Calculated properties

## Sc3InO6 (Cm)
DFT-PBEsol results
formation energy: -3.08 eV atom⁻¹

## MoZr2Ge2 (P4/mbm)
AM05 results
formation energy: -0.75 eV atom⁻¹

## Ba4ZnAg2Al (C2)
DFT-r2SCAN results
formation energy: -0.21 eV atom⁻¹

## AlIn2AgLa (I-4m2)
DFT-HSE06 results
remark: doubtful: it includes the strain energy of another functional's geometry
formation energy: -0.43 eV atom⁻¹

## Mn5Si2 (C2/m)
DFT-PBEsol results
formation energy: -0.37 eV atom⁻¹

## TiZrSe4 (P2/m)
vdW-DF results
remark: doubtful: it includes the strain energy of another functional's geometry
formation energy: -1.28 eV atom⁻¹

## Cd2Ge2PAs3 (C2)
SevenNet-l3i5 (machine-learned potential) results
formation energy: -0.10 eV atom⁻¹

## Sn2GeSi5 (Cmm2)
DFT (LDA) results
formation energy: 0.10 eV atom⁻¹

## Ba2SrScTi2O9 (P-3m1)
DFT-PBEsol results
formation energy: -3.15 eV atom⁻¹

## CdPI (Cmcm)
rVV10 results
formation energy: -0.41 eV atom⁻¹

## AlRuSr2S6 (Fm-3m)
DFT-PBEsol results
formation energy: -0.96 eV atom⁻¹

## PbGeSi4N8 (I-4)
BEEF-vdW results
formation energy: -0.37 eV atom⁻¹

## PdPtCoFe (Pmmm)
r2SCAN-L results
remark: doubtful: it includes the strain energy of another functional's geometry
formation energy: -0.09 eV atom⁻¹

## Hf2Zn3Si (Fmmm)
r2SCAN+SOC results
remark: doubtful: it includes the strain energy of another functional's geometry
formation energy: -0.39 eV atom⁻¹

## ZnPt4Co (P4/mmm)
SCAN+rVV10 results
remark: doubtful: it includes the strain energy of another functional's geometry
formation energy: -0.32 eV atom⁻¹

## In3Ag7 (C2/m)
DFT (LDA) results
remark: doubtful: it includes the strain energy of another functional's geometry
formation energy: -0.04 eV atom⁻¹

## Pd3In7 (Im-3m)
rev-vdW-DF2 results
remark: doubtful: it includes the strain energy of another functional's geometry
formation energy: -0.37 eV atom⁻¹
experimental value: formation enthalpy -430 kJ/mol (300 K, high-temperature direct drop calorimetry)

## AgMnTe2 (R3m)
OFR2 results
remark: not the ground state; doubtful: it includes the strain energy of another functional's geometry
formation energy: -0.17 eV atom⁻¹

## Au2CuIn (Fm-3m)
optB88-vdW results
remark: doubtful: it includes the strain energy of another functional's geometry
formation energy: -0.06 eV atom⁻¹

## Ni3Fe2V (P4/mmm)
DFT-PBEsol results
formation energy: -0.10 eV atom⁻¹

## Sn4Au2Ni (C2/m)
DFT-PBEsol results
formation energy: -0.24 eV atom⁻¹

## ZnPd4La (F-43m)
DFT (LDA) results
remark: doubtful: it includes the strain energy of another functional's geometry
formation energy: -0.56 eV atom⁻¹

## Mo2MgO4 (Imma)
DFT-PBEsol results
formation energy: -1.88 eV atom⁻¹

## TaSi5CGe5 (P3m1)
DFT-HSE06 results
remark: doubtful: it includes the strain energy of another functional's geometry
formation energy: 0.44 eV atom⁻¹